| crystal | space group | system | functional | remark | result | observed |
|---|---|---|---|---|---|---|
| Be4 Fe1 Ti1 | F-43m, no. 216 | - | r²SCAN | - | shear modulus 149 GPa; Young's modulus 328 GPa | - |
| YCo3Si | P4/nmm | - | r²SCAN | - | formation energy -0.42 eV/atom | - |
| Bi3O2S3 | I4/mmm | (001) surface | r²SCAN+D4 | - | ionization energy 4.75 eV | - |
| Ba2 Mn4 O11 Sm2 | P2, no. 3 | - | r²SCAN | 4f moments left out | largest atomic moment 3.33 μB; magnetisation 0.78 T; size of the spin polarisation at Fermi level 100 %; lead of parallel spins over the best other order 5 meV per magnetic atom | - |
| indium vanadate | Pnc2, no. 30 | - | r²SCAN | - | volume 11.4 Å³/atom | InVO4 (Cmcm): volume 13.53 Å³/atom (diffraction) |
| Sc2GaTiO5 | Cm | - | r²SCAN+U | - | density 3.99 g/cm³; energy above competing phases 73 meV/atom; states at Fermi level 0.05 per eV per atom | - |
| B1 Ir2 Mn1 | P-6m2, no. 187 | - | r²SCAN | - | volume 12.5 Å³/atom | - |
| ordered Hf0.5Zr0.5O2 | Cmmm, no. 65 | - | r²SCAN+rVV10 | - | volume 12.6 Å³/atom | - |